crystal & space group & system & theory & remark & result & experiment \\
\hline
rock salt SrSe & - & - & HSE06 & - & theoretical band gap 3.1 eV & band gap = 3.81 eV (single crystal, optical spectra) \\
ZnCoLa$_{3}$ & No. 12 & - & r2SCAN & - & formation energy per atom -0.1 eV/atom & - \\
sulvanite Cu3VS4 & P-43m & - & r2SCAN & - & net spin moment 0.0 μ_B/atom & - \\
Cu$_{2}$ThSi$_{2}$ & No. 139 & (103) surface plane & r2SCAN & - & WF 3.8 eV & - \\
GaBa$_{2}$Se$_{4}$ & No. 14 & - & r2SCAN+rVV10 & - & cell volume per atom 30 Å³ per atom & - \\
CdMgTe$_{2}$ & No. 115 & - & G0W0 with spin-orbit coupling & - & theoretical band gap 2.6 eV & - \\
Y$_{2}$Ge & No. 189 & (21$\bar{3}$0) surface plane & r2SCAN & - & surface energy σ 1.2 J/m^2 & - \\
pyrite-type ZnO$_{2}$ & - & (100) surface plane & r2SCAN & - & surface energy σ 0.8 J/m^2 & - \\
In3GaO6 & Ia-3 & interstitial Cl & r2SCAN, against HSE06's band edges & - & donor CTL below the CB minimum 1.33 eV; acceptor ionization energy 1.42 eV; distance of the deepest charge transition level from the closer band edge 1.33 eV & - \\
WCl2 & Cmce & - & r2SCAN & - & ρ 5.25 g/cc; energy relative to the most stable decomposition products -29 meV/atom; cohesive energy 4.45 eV/atom & density = 5.436 g/cm³ (298 K); WCl2 (phase not stated): cohesive energy = 322.1 kcal/mol (standard atomization enthalpy) \\
Co$_{3}$Fe$_{2}$Mn & No. 123 & (001) surface plane & r2SCAN & - & surface energy σ 2.4 J/m^2 & - \\
MnZrGe & No. 62 & (210) surface plane & r2SCAN & on (210), with the saddle 0.23 eV below the gas & energy barrier for dissociating gaseous H$_{2}$O on the surface (r²SCAN) 0.00 eV & - \\
Ag$_{2}$BaRbTe$_{4}$ & No. 63 & ISPIN = 1 & r2SCAN & - & cell volume per atom 32 Å³ per atom & - \\
AgOF & No. 71 & (001) surface plane & HSE06, as a correction to r2SCAN+rVV10 & - & HSE06 depth of the valence band maximum below the vacuum level 6.12 eV; HSE06 electron affinity of the most stable surface 4.46 eV & - \\
spinel Rh$_{2}$CuS$_{4}$ & No. 227 & - & r2SCAN+rVV10 & - & G 37 GPa; Young's modulus E 101 GPa & - \\
polar orthorhombic ZrO$_{2}$ & - & - & HSEsol & - & cell volume per atom 11 Å³ per atom & volume = 11.28 Å³/atom (diffraction) \\
Mg$_{6}$BaGe$_{2}$ & No. 123 & - & r2SCAN & - & formation energy per atom -0.3 eV/atom & - \\
SnTaTi$_{2}$ & No. 225 & - & r2SCAN & - & G 47 GPa; Young's modulus E 126 GPa & - \\
K$_{2}$SiN$_{2}$ & No. 72 & (110) surface plane & r2SCAN & - & surface energy σ 0.3 J/m^2 & - \\
Ba6Pd & Pnma & - & r2SCAN & the magnetic order is undecided & net spin moment 0.1 μ_B/atom & - \\
BiCu3S3 & P212121 & - & r2SCAN & - & compression modulus 43 GPa & - \\
Pb8Ti8O23 & Pm & - & r2SCAN+U & - & G 37 GPa; Young's modulus E 93 GPa & - \\
L12 ZrAl3 & Pm-3m & - & r2SCAN & - & ρ 4.19 g/cc; cohesive energy 4.62 eV/atom; electronic DOS g(E$_{F}$) 0.421 per eV per atom & ZrAl3 (I4/mmm): density = 4.098 g/cm³ (X-ray density) \\
Ru$_{8}$La$_{3}$B$_{6}$ & No. 69 & (010) surface plane & r2SCAN & on the La3Ru2 side of (010), with the saddle 0.92 eV below the gas & energy barrier for dissociating gaseous H$_{2}$O on the surface (r²SCAN) 0.00 eV & - \\